crystal, symmetry, system, method, remark, result, expt.
In₅GaSe₆, -, "freestanding sheet, -0.75% in-plane biaxial strain", PBE0@PBE, -, calculated direct band gap 3.094 eV, -
MnCo6Pt, P4/mmm, "+1.5% biaxial strain in the (100) plane, other dimensions held", PBE+rVV10L, -, calculated energy gap 0.00 eV, -
monoclinic FeCo₂Pt, #8, -, DFT-PBE, -, cell volume per atom 12.5 A^3/atom, -
orthorhombic lithium disilicate, #37, -, GLLB-SC, -, electron effective mass 0.60 m₀, -
MgZnO2, P3m1, +1.5% biaxial strain in the (0001) plane, DFT-HSE06, -, calculated energy gap 3.39 eV, "MgZnO2 (alloy, P63mc): band gap 4.5 eV (film)"
hexagonal Ti₆AlSiC₄, #187, "ε_[11-20] = -3%, uniaxial", PET-OMAD-S (machine-learned potential), -, strain energy E_s 10.17 meV atom⁻¹; uniaxial stress (tension positive) -9.143 GPa, -
rhombohedral Fe₂PBr, #166, -, DFT-PBE, doubtful, N(E) within ~0.2 eV of E_F 0.720 states/eV per atom; spin polarisation of the electronic states near the Fermi level -41.35 %, -
wurtzite aluminum arsenide, -, "(0001) biaxial strain, ε = +1.5%", DFT-PBEsol, -, calculated energy gap 1.42 eV, "unstrained AlAs (cubic, F-43m): band gap 2.16 eV (indirect)"